Task: estimate the SevenNet-l3i5 (machine-learned potential) result for Nb4Ag (I4/m) (using the Mo4Ag cell parameters).
Answer: VRH shear modulus G 41.94 GPa, Hill-averaged Young's modulus 118.0 GPa, C11 255.8 GPa, C12 170.6 GPa, C13 193.7 GPa and C33 275.7 GPa

Q: What does r²SCAN give for PbCuSeF (P4/nmm)?
A: The formation energy from the elements is -1.18 eV/atom.

Q: What does r²SCAN give for Hf4MoGe3 (I4/mcm)?
A: The density is 11.93 g/cm^3, the mean NN distance is 2.710 angstrom, the cell length a is 10.42 angstrom, the length of lattice vector c is 5.272 angstrom and the average nearest-neighbor distance at the 15-coordinate Hf site is 3.107 angstrom.

Q: What does PET-OMat-S (machine-learned potential) give for Mg4PtRh (Cmmm)?
A: The bulk modulus B_0 is 64 GPa.

Task: estimate the MACE-MPA-0 (machine-learned potential) result for hafnium disulphide (HfS2) (R-3m) (remark: doubtful: it includes the strain energy of another functional's geometry).
Answer: formation energy from the elements -1.57 eV/atom

Task: estimate the LDA result for CsBiSSe (R3m) (+1.6% equibiaxial strain in (0001), other strain components zero).
Answer: m_e* 0.19 m_0

Task: estimate the AK13 result for CsAuSe2 (P4/mbm) (2 GPa).
Answer: directionally averaged hole effective mass (harmonic mean) 1.335 m_0

Q: What does LDA give for Pt2NiAgCu8 (P2/m)?
A: The density of states N(E) averaged over approximately E_F ± 0.4 eV is 0.559 states/eV per atom.

Task: estimate the r²SCAN result for Sc2AsSb (R-3m) (under biaxial strain of +1.5% in the (10-10) plane).
Answer: density of states N(E) averaged over approximately E_F ± 0.2 eV 0.155 states/eV per atom, Fermi velocity averaged over the Fermi surface 6.445 10⁵ m/s, strain-induced change in total energy 4.474 meV atom⁻¹ and avg. in-plane stress (+ = tension) 2.139 GPa

Task: estimate the PBEsol+DMFT result for BeMnS2 (I-42d).
Answer: largest local d moment surviving at long times in the paramagnet 4.766 μB and instantaneous d-shell moment (maximum over sites) 4.790 μB

Task: estimate the r²SCAN result for Sr4CaCu (P4/mmm).
Answer: VRH shear modulus G 7.65 GPa, Hill-averaged Young's modulus 19.86 GPa, C11 36.69 GPa, C12 1.01 GPa, C13 11.63 GPa and C33 25.94 GPa

Q: What does SevenNet-0+D3(BJ) (machine-learned potential) give for ScSeF (C2/m)?
A: The bulk modulus B_0 is 66 GPa.

Task: estimate the SevenNet-0+D3(BJ) (machine-learned potential) result for ZnCdSbN3 (Cm).
Answer: bulk modulus B_0 127 GPa

Q: What does PET-OMat-S (machine-learned potential) give for Y4Sb3Bi (Cmmm)?
A: The softest optical mode frequency at q = 0 (negative if unstable) is 57.75 cm^-1.

Q: What does CAM-B3LYP give for C6H4BrNO (P2_1)?
A: The theoretical direct gap E_g,dir is 5.609 eV.

Task: estimate the SevenNet-l3i5 (machine-learned potential) result for ReFe4Co4Ni (P4mm) (remark: doubtful: it relaxed to a cell whose proportions differ from the given one's by over 8%).
Answer: softest optical mode frequency at q = 0 (negative if unstable) 24.97 cm^-1

Task: estimate the LDA result for PbGe3 (I-42d) (using the SnGe3 cell parameters).
Answer: density of states N(E) averaged over approximately E_F ± 0.2 eV 0.075 states/eV per atom

Task: estimate the GGA-PBEsol result for Sc2BiSe (Pmmn).
Answer: formation energy from the elements -1.17 eV/atom

Task: estimate the GGA-PBEsol result for FeC4N6 (P4_2/mnm).
Answer: directionally averaged hole effective mass (harmonic mean) 1.255 m_0, VRH shear modulus G 20.25 GPa, Hill-averaged Young's modulus 55.56 GPa, C11 59.85 GPa and C12 53.17 GPa

Task: estimate the GGA-PBEsol result for NiMn2S4 (C2/m) (remark: not the ground state).
Answer: net magnetization 0.28 Bohr magnetons per atom

Q: What does GGA-PBEsol give for C49 zirconium disilicide (10 GPa)?
A: The volume per atom is 15.3 Å³ per atom.
Measurements on ZrSi2 (Cmcm) at ambient pressure find a volume of 16.71 Å³/atom (diffraction).

Q: What does GGA-PBEsol give for TaMoIr2Co4 (Cmmm)?
A: The formation energy from the elements is -0.28 eV/atom.

Task: estimate the HSE result for K2MnGeF6 (R-3) (under biaxial strain of +2% in the (0001) plane).
Answer: out-of-plane strain normal to (0001) -2.099 %

Task: estimate the revTPSS result for Pd2In3 (P-3m1).
Answer: density of states N(E) averaged over approximately E_F ± 0.2 eV 0.293 states/eV per atom

Q: What does SG4 give for HgZn2Te3 (Imm2)?
A: The formation energy from the elements is -0.27 eV/atom.

Q: What does GGA-PBEsol give for La2GaAl2Pb (P-6m2) (using the La2GaAl2Ge cell parameters)?
A: The theoretical band gap is 0.00 eV.

Task: estimate the GGA-PBEsol result for BeAl2SiN4 (I-42m).
Answer: m_e* 0.37 m_0

Q: What does GGA-PBEsol give for Hf2Co6B (Fm-3m)?
A: The cell length a is 7.427 angstrom, the density is 11.70 g/cm^3, the mean NN distance is 2.093 angstrom, the smallest first-neighbour distance of boron is 1.940 angstrom and the longest B–neighbour distance in the first coordination sphere is 1.940 angstrom.

Q: What does sX-LDA give for Be8CoIrAl2 (P-4m2) (6 GPa)?
A: The theoretical direct gap E_g,dir is 0.560 eV and the median energy of optical excitations is 2.869 eV.

Task: estimate the r2SCAN+D3(BJ)-ATM result for C6H11AuCl2S3 (P2_12_12_1) (ε = +2% along [001], all other strain components zero).
Answer: directionally averaged hole effective mass (harmonic mean) 4.957 m_0

Task: estimate the PET-OMAD-S (machine-learned potential) result for Au6InSn (P-6m2).
Answer: volume per atom 18.2 Å³ per atom

Q: What does SOGGA give for CoPd2PtTe6 (R-3) (0.5 GPa) (remark: doubtful)?
A: The density of states N(E) averaged over approximately E_F ± 0.2 eV is 0.469 states/eV per atom.